Simulation summary

cubic HfZrMoRh (F-43m)
functional: RPA@r2SCAN
formation energy: -0.47 eV/atom

tetragonal Sc2PdAg (P4/mmm)
functional: DFT-PBEsol
(ρλ)_avg over directions: 7.947 10⁻¹⁶ Ω m²
ρλ perpendicular to the c-axis: 7.751 10⁻¹⁶ Ω m²
(ρλ)_c: 8.370 10⁻¹⁶ Ω m²
νH: 0.362
longitudinal wave velocity of the polycrystalline aggregate: 4.646 km/s
aggregate shear-wave velocity VS: 2.162 km/s

trigonal HgZn3Se3Te (P3m1)
functional: PET-MAD-S 1.6 (machine-learned potential)
C44: 18.84 GPa
νH: 0.314
longitudinal wave velocity of the polycrystalline aggregate: 3.666 km/s
aggregate shear-wave velocity VS: 1.909 km/s
θD from the mean sound velocity: 215.1 K

monoclinic Ag2Al2Se3Te (C2)
functional: DFT-r2SCAN
CBM effective mass: 0.16 m0

D022-Mn3Ga (I4/mmm), +1% uniaxial strain along [001]
functional: DFT (LDA)
total magnetic moment per atom: 0.47 μB per atom
measured: unstrained Mn3Ga (D022, I4/mmm): saturation moment per atom 0.26 μB

tetragonal Mg4ZnS5 (I4/m)
functional: DFT-r2SCAN
density ρ: 3.091 g/cm3
average distance from each atom to its closest neighbor: 2.566 Å
unit-cell edge length a: 8.184 Å
lattice parameter c: 5.181 Å
mean distance d_avg of the 6 nearest atoms from the S site: 2.589 Å

InCuSb2 (Cmmm)
functional: DFT-r2SCAN
formation energy: 0.09 eV/atom

monoclinic Cu2CdSiSSe3 (Cm), ε_[100] = -0.8%, uniaxial
functional: DFT-HSE06
remark: without LO-TO splitting
highest-frequency Γ mode without LO–TO splitting: 480 1/cm

cubic LiTiPtTl (F-43m)
functional: DFT-r2SCAN
CBM effective mass: 3.03 m0

trigonal CdMg5S4Te2 (P3m1)
functional: r2SCANh
atomic volume: 26.4 Å³ per atom

tetragonal BaZnGa2Ge (I-4m2)
functional: DFT-r2SCAN
phonon-induced electrical resistivity parallel to the basal plane at 300 K: 36.64 micro-ohm cm
phonon contribution to the c-axis resistivity at 300 K: 89.38 micro-ohm cm
electron-phonon interaction constant lambda: 0.629
mean free path of electrons at 300 K: 5.156 nm

Ga3B4P7 (I-4m2), at 6 GPa
functional: DFT-r2SCAN
atomic volume: 14.4 Å³ per atom

Na2BiH (I4mm)
functional: DFT (LDA)
atomic volume: 25.3 Å³ per atom

hexagonal Sc3AlN (P63/mmc)
functional: DFT-PBEsol
C33: 207.8 GPa
C44: 39.92 GPa
νH: 0.220
longitudinal wave velocity of the polycrystalline aggregate: 7.034 km/s
aggregate shear-wave velocity VS: 4.213 km/s
θD from the mean sound velocity: 536.9 K

RbKLi2Se2 (P4mm), +3% biaxial strain in the (110) plane, other dimensions held
functional: DFT (LDA)
E(ε) − E(0): 8.366 meV/atom
average in-plane stress (tensile positive): 1.740 GPa

tetragonal AgAlSe2 (P-4m2)
functional: SevenNet-0 (machine-learned potential)
atomic volume: 25.4 Å³ per atom
measured: AgAlSe2 (I-42d): volume 23.83 Å³/atom (diffraction)